Calculated properties

r²SCAN run on monoclinic SnGeSiN4 in P21/m, monoclinic, V_{Ge}^0 center, pure-element reservoirs, 28-atom supercell (remark: doubtful: it includes the strain energy of another functional's geometry) finished: defect formation enthalpy ΔH_f = 9.23 eV
optB88-vdW run on MoSSe in P-3m1, Sb substituting for Mo, under -3% of biaxial strain in the (0001) plane (on the ordered crystal's own axes), 1 in 8 (remark: doubtful) finished: net spin magnetization integrated over the cell = 0.244 μ_B, max. atomic spin moment m_s = 0.055 μ_B
LDA run on GeSe, C_{Ge} center in a sheet, biaxially strained in plane by +0.75%, doped at 1 in 16 finished: lattice parameter a = 3.745 Å, cell parameter along the b axis = 10.16 Å, height difference Δz between the highest and lowest atoms = 3.224 Å, average of the 3 shortest interatomic distances from the doping site = 1.987 Å, relative change in area per atom = 0.000 %
PBEsol run on wurtzite ZnTe in P63mc, (11-20) surface, 4.4 Å film finished: computed E_g = 2.69 eV [experiment: ZnTe (P63mc): optical gap = 3.13 eV (nanostructure, 1.5 nm, (11-20) face, UV-Vis absorption)]
LDA run on monoclinic GaAlS3 in C2/m, monoclinic finished: computed smallest valence-to-conduction band gap at the same k-point = 1.010 eV
PBEsol run on ScCu3In2O6 in C2/m (remark: doubtful) finished: reciprocal of the direction-averaged inverse hole effective mass = 2.744 m₀
SCC-DFTB (tight binding) run on (1 1 1)-oriented face-centered cubic Ag surface, thickness t = 7.2 Å finished: surface energy σ = 1.11 J/m² [experiment: Ag (Fm-3m): mean surface energy = 1.1 J/m²]
PBE+D3 run on (11-20)-oriented hexagonal AgAuIn2O4 surface in P-6m2, hexagonal, thickness t = 8.2 Å finished: electron work function = 4.50 eV
PBE run on tetragonal ordered Na0.5Li0.5Ba0.25Sr0.75H3 in P-4m2, tetragonal finished: computed E_g = 1.63 eV
PBE+D3(BJ) run on orthorhombic NbW2MoSe8 in Imm2, orthorhombic (remark: doubtful) finished: density of states N(E) averaged over approximately E_F ± 0.4 eV = 0.283 states/eV per atom
optB88-vdW run on δ-NbNi3 finished: density of states N(E) averaged over approximately E_F ± 0.4 eV = 0.658 states/eV per atom
LDA run on SnGeSe2 in P21/m finished: reciprocal of the direction-averaged inverse hole effective mass = 0.228 m₀
PBE run on SnSiGe2 in R3m, (11-20) surface, 6.2 Å film, hydrogen-capped finished: ionization energy = 4.77 eV
PBE+D3(BJ) run on VSnS4 in C2/m finished: average interlayer spacing = 5.422 Å
LDA run on 1T-TiSe2 in P-3m1 finished: density of states N(E) averaged over approximately E_F ± 0.2 eV = 0.320 states/eV per atom, Fermi velocity averaged over the Fermi surface = 4.277 10⁵ m/s
PBE run on 3R-AgNiO2 in R-3m, rhombohedral finished: density of states N(E) averaged over approximately E_F ± 0.4 eV = 0.481 states/eV per atom, spin polarization P close to the Fermi level = 71.13 %, max. atomic spin moment m_s = 0.736 μ_B [experiment: AgNiO2 (2H hexagonal, charge-ordered sqrt3 x sqrt3 cell, P6322): ordered moment = 1.522 μB (for Ni, 4 K, neutron powder diffraction)]